First-principles data

Compound, Symmetry, System, Theory, Remark, Result, experimental value
NaBe4As3, No. 166, -, DFT-r2SCAN, -, "average lattice thermal conductivity at 300 K 4.936 W m⁻¹ K⁻¹; basal-plane (⊥ c) lattice thermal conductivity at T = 300 K 6.422 W m⁻¹ K⁻¹; lattice thermal conductivity in the c direction at 300 K 1.963 W m⁻¹ K⁻¹; κl,avg (300 K, no isotope scattering) 4.936 W m⁻¹ K⁻¹", -
fluorite cadmium fluoride, -, -, PET-OMAD-S (machine-learned potential), -, "average lattice thermal conductivity at 300 K 3.474 W m⁻¹ K⁻¹; κl,avg (300 K, no isotope scattering) 3.481 W m⁻¹ K⁻¹", "thermal conductivity 4.4 W/(m K) (300 K, steady-state longitudinal heat flow)"
MgS, P42/mnm, -1% biaxial strain in the (110) plane, PET-MAD-S 1.6+D3(BJ) (machine-learned potential), -, "average lattice thermal conductivity at 300 K 16.59 W m⁻¹ K⁻¹; basal-plane (⊥ c) lattice thermal conductivity at T = 300 K 14.84 W m⁻¹ K⁻¹; lattice thermal conductivity in the c direction at 300 K 20.09 W m⁻¹ K⁻¹; κl,avg (300 K, no isotope scattering) 17.04 W m⁻¹ K⁻¹", -
CsZnP, No. 194, -, DFT-r2SCAN, doubtful: two programs disagree under PBEsol, "average lattice thermal conductivity at 300 K 4.082 W m⁻¹ K⁻¹; basal-plane (⊥ c) lattice thermal conductivity at T = 300 K 5.211 W m⁻¹ K⁻¹; lattice thermal conductivity in the c direction at 300 K 1.822 W m⁻¹ K⁻¹; κl,avg (300 K, no isotope scattering) 4.221 W m⁻¹ K⁻¹", -
zinc silicon nitride, No. 160, at 9 GPa, DFT-r2SCAN, -, "average lattice thermal conductivity at 300 K 74.70 W m⁻¹ K⁻¹; basal-plane (⊥ c) lattice thermal conductivity at T = 300 K 83.85 W m⁻¹ K⁻¹; lattice thermal conductivity in the c direction at 300 K 56.40 W m⁻¹ K⁻¹; κl,avg (300 K, no isotope scattering) 89.70 W m⁻¹ K⁻¹", -
MgZnO2, No. 59, +1% biaxial strain in the (100) plane, DFT-r2SCAN, -, "average lattice thermal conductivity at 300 K 11.74 W m⁻¹ K⁻¹; κl,avg (300 K, no isotope scattering) 11.91 W m⁻¹ K⁻¹", -
HgCdTe2, Pmc21, -, PET-OMat-S (machine-learned potential), -, "average lattice thermal conductivity at 300 K 1.135 W m⁻¹ K⁻¹; κl,avg (300 K, no isotope scattering) 1.138 W m⁻¹ K⁻¹", -
B5N4P, No. 82, +2.4% uniaxial strain along [001], PET-OMat-S (machine-learned potential), -, "average lattice thermal conductivity at 300 K 151.0 W m⁻¹ K⁻¹; basal-plane (⊥ c) lattice thermal conductivity at T = 300 K 150.5 W m⁻¹ K⁻¹; lattice thermal conductivity in the c direction at 300 K 152.0 W m⁻¹ K⁻¹; κl,avg (300 K, no isotope scattering) 171.2 W m⁻¹ K⁻¹", -
Sc4GaN5, No. 71, -, PET-OMAD-S (machine-learned potential), doubtful, "average lattice thermal conductivity at 300 K 7.024 W m⁻¹ K⁻¹; κl,avg (300 K, no isotope scattering) 7.035 W m⁻¹ K⁻¹", -
SnSi5, I-4m2, +2.4% uniaxial strain along [110], PET-OMAD-S (machine-learned potential), -, "average lattice thermal conductivity at 300 K 30.37 W m⁻¹ K⁻¹; basal-plane (⊥ c) lattice thermal conductivity at T = 300 K 36.56 W m⁻¹ K⁻¹; κl,avg (300 K, no isotope scattering) 32.39 W m⁻¹ K⁻¹", -
Mg5ZnO6, No. 115, at 6 GPa, PET-OMAD-S (machine-learned potential), -, "average lattice thermal conductivity at 300 K 22.58 W m⁻¹ K⁻¹; basal-plane (⊥ c) lattice thermal conductivity at T = 300 K 21.07 W m⁻¹ K⁻¹; lattice thermal conductivity in the c direction at 300 K 25.60 W m⁻¹ K⁻¹; κl,avg (300 K, no isotope scattering) 23.69 W m⁻¹ K⁻¹", -
HfO2, Pca21, -, PET-MAD-S 1.6 (machine-learned potential), -, "average lattice thermal conductivity at 300 K 10.66 W m⁻¹ K⁻¹; κl,avg (300 K, no isotope scattering) 10.70 W m⁻¹ K⁻¹", HfO2 (phase not stated): thermal conductivity 1.14 W/(m K) (298 to 698 K)
NaLi2LaP2, P-3m1, -, DFT-r2SCAN, -, "average lattice thermal conductivity at 300 K 3.045 W m⁻¹ K⁻¹; basal-plane (⊥ c) lattice thermal conductivity at T = 300 K 3.642 W m⁻¹ K⁻¹; lattice thermal conductivity in the c direction at 300 K 1.851 W m⁻¹ K⁻¹; κl,avg (300 K, no isotope scattering) 3.061 W m⁻¹ K⁻¹", -
AlBN2, No. 160, -0.75% uniaxial strain along [0001], PET-OMat-S (machine-learned potential), -, "average lattice thermal conductivity at 300 K 31.83 W m⁻¹ K⁻¹; basal-plane (⊥ c) lattice thermal conductivity at T = 300 K 32.48 W m⁻¹ K⁻¹; κl,avg (300 K, no isotope scattering) 32.27 W m⁻¹ K⁻¹", -
gray tin (tin), -, -, DFT-PBEsol, -, "average lattice thermal conductivity at 300 K 18.95 W m⁻¹ K⁻¹; κl,avg (300 K, no isotope scattering) 19.90 W m⁻¹ K⁻¹", "Sn (β (white tin), I41/amd): thermal conductivity 65 W/(m K) (293 K)"
ScCu2GaO4, P-3m1, -, DFT-r2SCAN, doubtful: two programs disagree under PBEsol, "average lattice thermal conductivity at 300 K 16.96 W m⁻¹ K⁻¹; basal-plane (⊥ c) lattice thermal conductivity at T = 300 K 13.45 W m⁻¹ K⁻¹; κl,avg (300 K, no isotope scattering) 17.22 W m⁻¹ K⁻¹", -
Pt3MgO6, Cmmm, -, PET-OMat-S+D3(BJ) (machine-learned potential), -, "average lattice thermal conductivity at 300 K 34.37 W m⁻¹ K⁻¹; κl,avg (300 K, no isotope scattering) 34.87 W m⁻¹ K⁻¹", -
CuHg2AlSe4, No. 82, -, DFT-PBEsol, doubtful, "average lattice thermal conductivity at 300 K 1.256 W m⁻¹ K⁻¹; lattice thermal conductivity in the c direction at 300 K 1.182 W m⁻¹ K⁻¹; κl,avg (300 K, no isotope scattering) 1.259 W m⁻¹ K⁻¹", -
Mg3Zn2O5, I4/mmm, at 3 GPa, PET-OMat-S (machine-learned potential), -, "average lattice thermal conductivity at 300 K 11.32 W m⁻¹ K⁻¹; basal-plane (⊥ c) lattice thermal conductivity at T = 300 K 12.56 W m⁻¹ K⁻¹; κl,avg (300 K, no isotope scattering) 11.55 W m⁻¹ K⁻¹", -
GaAlN2, No. 156, -, PET-OMat-S (machine-learned potential), -, "average lattice thermal conductivity at 300 K 160.0 W m⁻¹ K⁻¹; basal-plane (⊥ c) lattice thermal conductivity at T = 300 K 177.7 W m⁻¹ K⁻¹; lattice thermal conductivity in the c direction at 300 K 124.7 W m⁻¹ K⁻¹; κl,avg (300 K, no isotope scattering) 170.7 W m⁻¹ K⁻¹", -
HfTiGe2O8, No. 82, -, PET-MAD-S 1.6 (machine-learned potential), -, "average lattice thermal conductivity at 300 K 5.420 W m⁻¹ K⁻¹; basal-plane (⊥ c) lattice thermal conductivity at T = 300 K 6.402 W m⁻¹ K⁻¹; lattice thermal conductivity in the c direction at 300 K 3.455 W m⁻¹ K⁻¹; κl,avg (300 K, no isotope scattering) 5.454 W m⁻¹ K⁻¹", -
Al2BP3, P3m1, at 6 GPa, PET-OMat-S (machine-learned potential), -, "average lattice thermal conductivity at 300 K 37.05 W m⁻¹ K⁻¹; basal-plane (⊥ c) lattice thermal conductivity at T = 300 K 40.33 W m⁻¹ K⁻¹; lattice thermal conductivity in the c direction at 300 K 30.49 W m⁻¹ K⁻¹; κl,avg (300 K, no isotope scattering) 37.25 W m⁻¹ K⁻¹", -
Sr4BrCl7, No. 215, -, PET-OMAD-S (machine-learned potential), -, "average lattice thermal conductivity at 300 K 1.503 W m⁻¹ K⁻¹; κl,avg (300 K, no isotope scattering) 1.508 W m⁻¹ K⁻¹", -
SiGe, No. 166, -, PET-MAD-S 1.6 (machine-learned potential), -, "average lattice thermal conductivity at 300 K 59.54 W m⁻¹ K⁻¹; basal-plane (⊥ c) lattice thermal conductivity at T = 300 K 64.75 W m⁻¹ K⁻¹; lattice thermal conductivity in the c direction at 300 K 49.12 W m⁻¹ K⁻¹; κl,avg (300 K, no isotope scattering) 67.25 W m⁻¹ K⁻¹", -
β-cristobalite SiO2, I-42d, -, DFT-r2SCAN, doubtful: two programs disagree under PBEsol, "average lattice thermal conductivity at 300 K 13.27 W m⁻¹ K⁻¹; basal-plane (⊥ c) lattice thermal conductivity at T = 300 K 13.80 W m⁻¹ K⁻¹; lattice thermal conductivity in the c direction at 300 K 12.21 W m⁻¹ K⁻¹; κl,avg (300 K, no isotope scattering) 13.29 W m⁻¹ K⁻¹", "SiO2 (P3221): thermal conductivity 6.2 W/(m K) (in the basal plane, at room temperature, by beam-offset frequency-domain thermoreflectance, on a single crystal); SiO2 (amorphous, fused silica): thermal conductivity 1.4 W/(m K) (bulk); SiO2 (quartz, P3121): thermal conductivity 11.1 W/(m K) (single crystal, along c, 311 K, high vacuum apparatus)"
wurtzite CdSe, P63mc, -, PET-OMat-S (machine-learned potential), -, "average lattice thermal conductivity at 300 K 8.551 W m⁻¹ K⁻¹; basal-plane (⊥ c) lattice thermal conductivity at T = 300 K 8.343 W m⁻¹ K⁻¹; lattice thermal conductivity in the c direction at 300 K 8.968 W m⁻¹ K⁻¹; κl,avg (300 K, no isotope scattering) 8.725 W m⁻¹ K⁻¹", "thermal conductivity 0.09 W/(cm K) (wurtzite, 300 K), thermal conductivity 6.2 W/(m K) (hexagonal, point group 6mm, single crystal, in the basal plane, 293 K), thermal conductivity 6.9 W/(m K) (hexagonal, point group 6mm, single crystal, along c, 293 K)"
GaAlB2N4, No. 38, -1.6% biaxial strain in the (001) plane, PET-OMAD-S (machine-learned potential), -, "average lattice thermal conductivity at 300 K 91.82 W m⁻¹ K⁻¹; κl,avg (300 K, no isotope scattering) 99.09 W m⁻¹ K⁻¹", -
ZnAlAsS, No. 160, -, DFT-r2SCAN, -, "average lattice thermal conductivity at 300 K 16.38 W m⁻¹ K⁻¹; basal-plane (⊥ c) lattice thermal conductivity at T = 300 K 16.39 W m⁻¹ K⁻¹; lattice thermal conductivity in the c direction at 300 K 16.36 W m⁻¹ K⁻¹; κl,avg (300 K, no isotope scattering) 16.93 W m⁻¹ K⁻¹", -
SnGe2STe2, No. 156, -, DFT-r2SCAN, doubtful, "average lattice thermal conductivity at 300 K 1.734 W m⁻¹ K⁻¹; basal-plane (⊥ c) lattice thermal conductivity at T = 300 K 2.210 W m⁻¹ K⁻¹; lattice thermal conductivity in the c direction at 300 K 0.781 W m⁻¹ K⁻¹; κl,avg (300 K, no isotope scattering) 1.756 W m⁻¹ K⁻¹", -
Si2Se3O, No. 5, -, PET-MAD-S 1.6 (machine-learned potential), -, "average lattice thermal conductivity at 300 K 5.631 W m⁻¹ K⁻¹; κl,avg (300 K, no isotope scattering) 5.811 W m⁻¹ K⁻¹", -
B4P3Sb, No. 38, +0.75% uniaxial strain along [001], PET-MAD-S 1.6 (machine-learned potential), -, "average lattice thermal conductivity at 300 K 162.5 W m⁻¹ K⁻¹; κl,avg (300 K, no isotope scattering) 184.2 W m⁻¹ K⁻¹", -
Al3AsSb2, Imm2, at 3 GPa, PET-OMat-S (machine-learned potential), -, "average lattice thermal conductivity at 300 K 31.95 W m⁻¹ K⁻¹; κl,avg (300 K, no isotope scattering) 32.46 W m⁻¹ K⁻¹", -